Simulation summary

r2SCAN meta-GGA run on La2PdAgGe2 (P-6m2) finished: average volume per atom = 23.8 Å3/atom
r2SCAN meta-GGA run on NiIrZnSn intermetallic (#216) finished: average volume per atom = 14.6 Å3/atom
r2SCAN meta-GGA run on W3Mn intermetallic (#223) finished: average volume per atom = 15.2 Å3/atom
r2SCAN meta-GGA run on Mg4RhZn3 (P4/mmm) finished: average volume per atom = 16.4 Å3/atom
r2SCAN+rVV10 run on calcium uranium bromide (CaUBr6) (#15) finished: average volume per atom = 35.4 Å3/atom
r2SCAN meta-GGA run on Ba2Pt6GaSn intermetallic (#12) finished: average volume per atom = 23.0 Å3/atom
r2SCAN meta-GGA run on TaCo2B2 (Cmc21) finished: average volume per atom = 9.5 Å3/atom
r2SCAN meta-GGA run on Na3Mn2TiS6 (C2/m) finished: average volume per atom = 18.7 Å3/atom
r2SCAN+U run on rubidium uranium chloride (RbUCl4) (#15) finished: average volume per atom = 32.3 Å3/atom
r2SCAN+rVV10 run on Y6As2Te3Se (#12) finished: average volume per atom = 26.5 Å3/atom
r2SCAN meta-GGA run on Co2Pt2GeSi (#99) finished: average volume per atom = 13.2 Å3/atom
r2SCAN meta-GGA run on Zr2Pt3 intermetallic (#63) finished: average volume per atom = 18.0 Å3/atom
r2SCAN meta-GGA run on platinum indium selenide (Pt2InSe3) (#164) finished: average volume per atom = 21.7 Å3/atom
r2SCAN meta-GGA run on TaFe4Pt intermetallic (#216) finished: average volume per atom = 13.0 Å3/atom
r2SCAN+rVV10 run on C22H24CdCl2N8O2S2 (#2) finished: average volume per atom = 10.1 Å3/atom
r2SCAN+rVV10 run on AgCdAsTe3 (Cc) finished: average volume per atom = 29.4 Å3/atom
r2SCAN+rVV10 run on indium tin selenide (In2SnSe5) (#1) finished: average volume per atom = 32.0 Å3/atom
r2SCAN meta-GGA run on Ru5Pt intermetallic (#189) finished: average volume per atom = 13.8 Å3/atom
r2SCAN meta-GGA run on BiGa2O2(AsO4) (#15) finished: average volume per atom = 14.0 Å3/atom
r2SCAN+rVV10 run on RbGeH2 (C2) finished: average volume per atom = 23.8 Å3/atom
r2SCAN meta-GGA run on LaHfIr2Al (I-4m2) finished: average volume per atom = 20.6 Å3/atom
r2SCAN meta-GGA run on magnesium silicide (Mg9Si5) (#167) finished: average volume per atom = 19.4 Å3/atom
r2SCAN meta-GGA run on AuSn intermetallic (#62) finished: average volume per atom = 22.0 Å3/atom [lab value: AuSn (P63/mmc): volume = 22.35 Å³/atom (diffraction)]
r2SCAN meta-GGA run on K3SmGa3B12S12I (#182) finished: average volume per atom = 21.1 Å3/atom [lab value: volume = 21.05 Å³/atom (293 K, diffraction)]